First-principles data

1. MoSTe in Cm, sheet, 3 layers: HSE06@PBE (remark: doubtful) electron affinity (EA) 4.50 eV
2. InGa$_2$PAs$_2$ in Imm2, #44, (100) face, slab thickness = 8.1 Å: r2SCAN meta-GGA mean nearest-neighbour distance 2.405 Å, film thickness (nucleus to nucleus) 6.592 Å, shortest interatomic distance 2.319 Å
3. Ge (germanium) in P4$_3$2$_1$2, #96, (001) face, H-capped slab of thickness 8.8 Å: r2SCAN meta-GGA ionization energy 5.32 eV
4. HfZr2Nb3N6 in Pm, neutral H interstitial, 24-atom cell: DFT (PBEsol) mean density of states in a window of roughly ±0.4 eV centred on E$_F$ 0.288 states/eV per atom
5. CaF$_2$ (calcium fluoride) in Pmc2$_1$, #26, (010) face, slab thickness = 16.7 Å: DFT (PBE) ionization energy 7.92 eV [measured: CaF2 (Fm-3m): ionisation energy = 11.96 eV (printed as work function, Fermi energy plus half the gap)]
6. Lu2Pt2BiSb in R3m, (11-20) surface, 6.9 Å film: DFT (PBEsol) (remark: doubtful) mean density of states in a window of roughly ±0.2 eV centred on E$_F$ 0.272 states/eV per atom
7. Ni$_2$GeSi in Pmc2$_1$, #26, (010) face, slab thickness = 11.5 Å: DFT-LDA E$_{vac}$ − E$_F$ 4.47 eV
8. Na$_2$CeYSe$_4$ in C2/m, #12, (010) face, slab thickness = 4.2 Å: SevenNet-0+D3(BJ) (machine-learned potential) surface formation energy 0.77 J m-2
9. Ge$_2$Si$_5$ in P1, #1, V$_{\mathrm{Si}}^{0}$ defect (site 8 of 10), 28-atom supercell: DFT (PBE) calculated energy gap between occupied and unoccupied states 0.000 eV
10. NaLaO$_2$ (sodium lanthanum oxide) in I4$_1$/amd, #141, (110) face, slab thickness = 8.5 Å: DFT (PBE) ionization energy 3.38 eV
11. Bi$_2$Sb$_2$SeTe$_5$ in Cm, #8, Bi$_{\mathrm{Sb}}^{0}$ defect (next to 6 Te), 30-atom supercell: PBE+D3(BJ) calculated energy gap between occupied and unoccupied states 0.123 eV
12. MgIn2 in C2/m, (010) surface, 10.8 Å film: r2SCAN+D3(BJ) E$_{vac}$ − E$_F$ 4.07 eV
13. CdSnO$_3$ (cadmium metastannate) in C2/m, #12: DFT (PBE) calculated direct gap E$_g$,dir 0.719 eV [measured: CdSnO3 (Pnma): optical gap = 3.0 eV (at an unstated temperature)]
14. SnGeSeTe in R3m, (11-20) surface, 8.4 Å film: DFT (PBEsol) surface formation energy 0.32 J m-2
15. ZrN (zirconium nitride) in P6$_3$/mmc, #194, (10-10) face, slab thickness = 8.2 Å: DFT (PBEsol) E$_{vac}$ − E$_F$ 3.43 eV [measured: ZrN (Fm-3m): work function = 3.9 eV]
16. Al$_3$PAs$_2$ in P3m1, #156: r2SCAN meta-GGA bulk modulus B$_0$ 81 GPa
17. bcc chromium: r2SCAN meta-GGA (remark: doubtful) mean density of states in a window of roughly ±0.4 eV centred on E$_F$ 0.648 states/eV per atom, direction-averaged ω$_p$ 7.229 eV, (ρλ)_avg over directions 6.053 10⁻¹⁶ Ω m²
18. Mo$_3$Sb$_7$ (molybdenum antimonide) in Im-3m, #229, As$_{\mathrm{Sb}}$ defect (4-fold site), 3.57% As-doped: DFT-LDA (remark: doubtful) mean density of states in a window of roughly ±0.4 eV centred on E$_F$ 0.713 states/eV per atom
19. dhcp copper: DFT (PBEsol) mean density of states in a window of roughly ±0.2 eV centred on E$_F$ 0.306 states/eV per atom, ⟨v$_F$⟩ 9.804 10⁵ m/s
20. Cd$_4$Te$_3$Se in P-43m, #215: PBE+D3(BJ) highest zone-center phonon frequency of the computed cell 168.0 cm⁻¹, alloy formation enthalpy from the F-43m parent compounds CdTe and CdSe 9.379 meV atom⁻¹
21. NbRh in P4/mmm, #123: DFT (PBEsol) enthalpy of formation -0.43 eV atom⁻¹
22. In4PAsSb2 in R3m, neutral As vacancy, 32-atom cell, from the pure elements: r2SCAN meta-GGA defect formation enthalpy ΔH$_f$ 2.49 eV
23. δ′-LiAl$_3$ in Pm-3m, #221, (111) face, slab thickness = 7.0 Å: PBE+D3 (remark: doubtful) mean density of states in a window of roughly ±0.2 eV centred on E$_F$ 0.448 states/eV per atom
24. NaLiGa2S4 in I-4: PW91 calculated bandgap 2.77 eV